{"compound": "W2Ag", "space_group": "Fmmm, No. 69", "system": "(001) slab, t_film = 13.9 Å", "method": "WC", "remark": "doubtful: it includes the strain energy of another functional's geometry", "surface energy σ [J/m^2]": 4.03}
{"compound": "Pt2Ni3", "space_group": "C2/m, No. 12", "system": "(100) slab, t_film = 11.2 Å", "method": "MEAM (force field)", "surface energy σ [J/m^2]": 2.02}
{"compound": "BaAgBi", "space_group": "P63/mmc", "system": "Rb substituting for Ba, 1 in 8", "method": "PBE", "calculated highest occupied to lowest unoccupied eigenvalue gap [eV]": 0.000}
{"compound": "pyrite-type ZnSe2", "system": "substitutional arsenic impurity at the selenium site (AsSe), 1 in every 16 substituted", "method": "SevenNet-l3i5+D3(BJ) (machine-learned potential)", "substitution energy E_sub [eV]": 0.50}
{"compound": "PtAu", "space_group": "P4/mmm, No. 123", "system": "(101) slab, t_film = 9.1 Å", "method": "PBE", "mean density of states in a window of roughly ±0.2 eV centred on EF [states/eV per atom]": 0.950}
{"compound": "α-SnO", "space_group": "P4/nmm", "system": "sheet, 1 layer", "method": "vdW-DF-C09", "IP [eV]": 5.25, "experimental value": "SnO (P4/nmm): ionisation energy = 4.65 eV (film, p-type, measured in air, photoelectron spectroscopy in air)"}
{"compound": "Mg2SiGeAs4", "space_group": "I-4, No. 82", "method": "r2SCAN+rVV10", "volume per atom [Å3/atom]": 23.8}
{"compound": "Mn3Ir2Al3", "space_group": "P-6m2, No. 187", "method": "TPSS", "remark": "doubtful: the average over energy may be far from the value at the Fermi level itself, and can even change the other way", "spin polarization ratio near the Fermi energy [%]": -0.35}
{"compound": "HFeSe2", "space_group": "Pnnm, No. 58", "method": "vdW-DF-C09", "largest single-site spin moment (m_max) [μB]": 0.956}
{"compound": "LiSbTe2", "space_group": "P-3m1, No. 164", "method": "optB88-vdW", "volume per atom [Å3/atom]": 29.6}
{"compound": "RuNiGe2", "space_group": "Pmn21", "system": "(100) surface, 9.4 Å film", "method": "PET-OMat-S (machine-learned potential)", "surface energy σ [J/m^2]": 1.41}
{"compound": "ScLuO3", "space_group": "C2/m, No. 12", "system": "(001) slab, t_film = 5.9 Å", "method": "PW91", "calculated Eg^dir [eV]": 3.735}
{"compound": "NaCu2", "space_group": "Fd-3m, No. 227", "system": "substitutional zirconium impurity at the sodium site (ZrNa), 1 in every 8 substituted", "method": "PBEsol+SOC", "mean density of states in a window of roughly ±0.4 eV centred on EF [states/eV per atom]": 0.379}
{"compound": "Na2TaNbO6", "space_group": "R3, No. 146", "method": "SevenNet-0 (machine-learned potential)", "volume per atom [Å3/atom]": 12.4}
{"compound": "YInAl2O6", "space_group": "R32", "method": "PBE0@PBE", "calculated band gap Eg [eV]": 4.68}
{"compound": "PdPtGe2", "space_group": "Pmc2_1, No. 26", "method": "LDA (VWN)", "mean density of states in a window of roughly ±0.4 eV centred on EF [states/eV per atom]": 0.286}
{"compound": "IrCoCdSi", "space_group": "P4mm, No. 99", "system": "(110) slab, t_film = 4.0 Å", "method": "r²SCAN", "mean density of states in a window of roughly ±0.2 eV centred on EF [states/eV per atom]": 0.530, "spin polarization ratio near the Fermi energy [%]": -18.72, "largest single-site spin moment (m_max) [μB]": 1.648}
{"compound": "rutile TiO2", "space_group": "P42/mnm", "system": "(100) surface, 9.2 Å film", "method": "HSEsol", "IP [eV]": 8.82, "experimental value": "TiO2 (P42/mnm): ionisation energy = 8.2 eV ((110) face)"}
{"compound": "HgZnSe2", "space_group": "P3m1, No. 156", "system": "(11-20) slab, t_film = 6.2 Å", "method": "r²SCAN", "mean nearest-neighbor separation [angstrom]": 2.462, "slab thickness d between the centres of the outermost atoms [angstrom]": 4.702, "minimum distance between any two atoms [angstrom]": 2.384}
{"compound": "BiSb", "space_group": "R3m, No. 160", "system": "(11-20) slab, t_film = 6.7 Å", "method": "PBE", "surface energy σ [J/m^2]": 0.40}
{"compound": "HfSTe", "space_group": "P3m1, No. 156", "system": "isolated sheet, 2 monolayers", "method": "LDA", "remark": "doubtful", "work function φ [eV]": 4.94}
{"compound": "SiGeN2O", "space_group": "P2_1, No. 4", "system": "(100) slab, t_film = 14.3 Å", "method": "LDA", "E_vac − E_CBM [eV]": 3.90}
{"compound": "AgInI4", "space_group": "P-3m1, No. 164", "system": "substitutional sulfur impurity at the iodine site (SI) (site 3 of 4), 1 in every 24 substituted", "method": "PBE+D3(BJ)", "substitution energy E_sub [eV]": 0.21}
{"compound": "Ta3Nb5N8", "space_group": "Pm, No. 6", "system": "substitutional bismuth impurity at the niobium site (BiNb) (site 1 of 5), 1 in every 10 substituted", "method": "PBE", "remark": "doubtful: it includes the strain energy of another functional's geometry", "substitution energy E_sub [eV]": 7.12}
{"compound": "Cu2InGaO4", "space_group": "P-3m1, No. 164", "method": "PBEsol", "average electron effective mass [m_e]": 0.46}
{"compound": "Li2CaSiO4", "space_group": "I-42m", "system": "(100) surface, 10.1 Å film", "method": "r²SCAN", "mean nearest-neighbor separation [angstrom]": 1.789, "slab thickness d between the centres of the outermost atoms [angstrom]": 9.364, "minimum distance between any two atoms [angstrom]": 1.612}
{"compound": "Ge2SSe", "space_group": "Pmc2_1, No. 26", "system": "isolated sheet, 3 monolayers", "method": "HSE06@PBE", "remark": "doubtful", "E_vac − E_CBM [eV]": 3.23}
{"compound": "Sr2TiSnO6", "space_group": "I4/m, No. 87", "system": "(100) slab, t_film = 8.4 Å", "method": "PET-OMat-S+D3(BJ) (machine-learned potential)", "surface energy σ [J/m^2]": 1.30}
{"compound": "Ge2Si4C", "space_group": "Cm, No. 8", "system": "substitutional gallium impurity at the germanium site (GaGe) (next to 2 Ge and 2 Si), doped with 8.33% gallium", "method": "PBE+D3", "mean density of states in a window of roughly ±0.4 eV centred on EF [states/eV per atom]": 0.073}
{"compound": "Pt2GeSi", "space_group": "Pmma", "method": "LDA", "mean density of states in a window of roughly ±0.4 eV centred on EF [states/eV per atom]": 0.188}
{"compound": "Zr2VN3", "space_group": "P-3m1, No. 164", "method": "PBEsol", "remark": "doubtful", "lattice constant a [angstrom]": 3.137, "lattice parameter c [angstrom]": 7.521, "ρ [g/cc]": 7.134, "mean nearest-neighbor separation [angstrom]": 2.181, "minimum distance between any two atoms [angstrom]": 2.123}
{"compound": "HfZr3S12", "system": "isolated sheet", "method": "vdW-DF2", "IP [eV]": 6.26}